DFT results

| Compound | Symmetry | System | Method | Remark | Result | experiment |
|---|---|---|---|---|---|---|
| Au2LiP2 | I4/mmm, #139 | - | PET-OMAD-S (machine-learned potential) | without LO-TO splitting | highest zone-center phonon 501 cm-1 | - |
| GaHgO2 | Cmmm, #65 | - | r²SCAN+D4 | - | calculated smallest direct gap 1.693 eV | - |
| In4Se3S | - | sheet, +2.4% biaxial strain in its plane | PBEsol | - | calculated smallest direct gap 1.215 eV | - |
| Ru2NbTa | P4mm, #99 | pressurized to 4 GPa | r2SCAN | doubtful: the average over energy may be far from the value at the Fermi level itself, and can even change the other way | density of states within about 0.4 eV of the Fermi level 0.766 states/eV per atom | - |
| VTaK2O6 | Fm-3m, #225 | - | r2SCAN | - | Poisson's ratio (Hill average) 0.242; longitudinal speed of sound in a polycrystal 8.012 km/s; transverse speed of sound in a polycrystal 4.676 km/s; elastic Debye temperature 679.1 K | - |
| Al2BN3 | P6_3mc, #186 | - | r2SCAN | - | hole mass (harmonic mean over directions) 0.829 m_e | - |
| wurtzite CdSe | P63mc | - | PBEsol | - | density 5.624 g/cm³; mean distance to the nearest neighbour 2.636 Å; lattice constant a 4.309 Å; lattice constant c 7.030 Å; shortest distance from Cd to another atom 2.636 Å | density = 5.653 g/cm³, a = 4.299, c = 7.01 Å (wurtzite, 298 K) |
| In2PAs | P3m1 | - | r²SCAN+D3(BJ) | doubtful: the gap is so narrow that the bands may be inverted | hole mass (harmonic mean over directions) 0.073 m_e | - |
| Al5CuPt2 | Pm, #6 | biaxially strained by +1.5% in the (010) plane | r2SCAN | - | volume 14.6 Å³/atom | - |
| SrPI | I4mm, #107 | - | MACE-MPA-0 (machine-learned potential) | without LO-TO splitting | highest zone-center phonon 402 cm-1 | - |
| Zn5CdS4Se2 | P3m1, #156 | - | PBE | - | elastic constant C13 37.11 GPa; elastic constant C33 119.2 GPa; elastic constant C44 22.97 GPa; Poisson's ratio (Hill average) 0.309; longitudinal speed of sound in a polycrystal 4.670 km/s; transverse speed of sound in a polycrystal 2.456 km/s | - |
| ZrPbO2Se | P4/mmm, #123 | - | PBE | without LO-TO splitting | highest zone-center phonon 368 cm-1 | - |
| Sn2Si3C4Ge | Cm | +3% biaxial strain in the (001) plane | r²SCAN+rVV10 | - | energy relative to the unstrained cell 24.35 meV/atom; mean in-plane stress, positive in tension 8.548 GPa | - |
| Hg2SeS | P-4m2 | - | PBEsol | - | elastic constant C44 20.81 GPa; Poisson's ratio (Hill average) 0.380; longitudinal speed of sound in a polycrystal 3.094 km/s; transverse speed of sound in a polycrystal 1.361 km/s; elastic Debye temperature 152.1 K | - |
| tetragonal yttrium oxide chloride | - | biaxially strained by +3% in the (110) plane | PBE | - | lowest optical phonon at the zone centre (negative if imaginary) 52.33 cm⁻¹; mean electronic relative permittivity 4.157; long-wavelength refractive index (mean over directions) 2.039 | - |
| SnZrHfTe6 | P3m1, #156 | - | optB88-vdW | - | density of states within about 0.2 eV of the Fermi level 0.316 states/eV per atom | - |
| CoTa2O6 | P42/mnm | spins ferromagnetic | LDA | - | calculated band gap 0.00 eV | CoTa2O6 (P42/mnm): optical gap = 3.22 eV (taking the gap as direct, at an unstated temperature, by diffuse reflectance, on a powder) |
| MgSnSiO5 | Amm2 | +0.8% uniaxial strain along [001] | r²SCAN+SOC | - | calculated band gap 3.01 eV | - |
| cubic GaMo4Se8 | - | - | PBEsol | - | magnetic moment 0.06 μB/atom | - |
| YGaAlN3 | P3m1 | on the lattice of InGaAlN3 | PBEsol | - | mean distance to the nearest neighbour 1.936 Å; mean distance from the Y site to its 4 nearest neighbours 2.142 Å | - |
| AlCu2Ni | Cmmm, #65 | - | PBE | - | density of states within about 0.2 eV of the Fermi level 0.516 states/eV per atom; mean Fermi velocity 4.715 10⁵ m/s | - |
| ZnMgO2 | P3m1, #156 | biaxially strained by +2.4% in the (0001) plane | PBE | - | volume 12.5 Å³/atom | - |
| α-Ta5Si3 | I4/mcm | -1% biaxial strain in the (110) plane | PET-MAD-S 1.6 (machine-learned potential) | - | energy relative to the unstrained cell 4.177 meV/atom; mean in-plane stress, positive in tension -4.273 GPa | - |
| Al2CuRu | P4/mmm, #123 | - | PET-OMat-S (machine-learned potential) | - | shear modulus (Hill average) 86.38 GPa; Young's modulus (Hill average) 218.3 GPa; elastic constant C11 244.7 GPa; elastic constant C12 115.8 GPa; elastic constant C13 103.3 GPa; elastic constant C33 250.7 GPa | - |
| Sc4AlBN6 | P3m1 | - | r2SCAN | - | volume 12.5 Å³/atom | - |
| MoS2 | R-3m | - | LDA | - | density of states within about 0.2 eV of the Fermi level 0.282 states/eV per atom; energy relative to the R3m structure 262.8 meV/atom | - |
| W2NiLi2O8 | P-1, #2 | biaxially strained by +2% in the (010) plane | PBE | - | volume 10.9 Å³/atom | unstrained W2NiLi2O8 (P-1): volume = 10.34 Å³/atom (diffraction) |
| gallium monosulfide | - | two-dimensional (2D) nanosheet | PBEsol | - | ionization potential 6.32 eV | - |
| AgW | Pm-3m, #221 | - | PBEsol | without LO-TO splitting | highest zone-center phonon 159 cm-1 | - |
| Pd3AgAuIn | P3m1 | - | MACE-MPA-0 (machine-learned potential) | - | formation energy -0.30 eV/atom | - |
| GaB2N3 | Imm2, #44 | - | PET-OMAD-S (machine-learned potential) | - | bulk modulus 291 GPa | - |
| hexagonal NiMg2 | P6_222, #180 | [0001] axis strained uniaxially by -2% | LDA | - | lattice constant a 5.101 Å; lattice constant c 12.65 Å; density 3.751 g/cm³; mean distance to the nearest neighbour 2.580 Å; shortest distance from Ni to its first shell of neighbours 2.551 Å; longest distance from Ni to its first shell of neighbours 2.628 Å | unstrained NiMg2 (hexagonal, P6222): a = 5.19, c = 13.22 Å, density = 3.43 g/cm³ (calculated from unit cell) |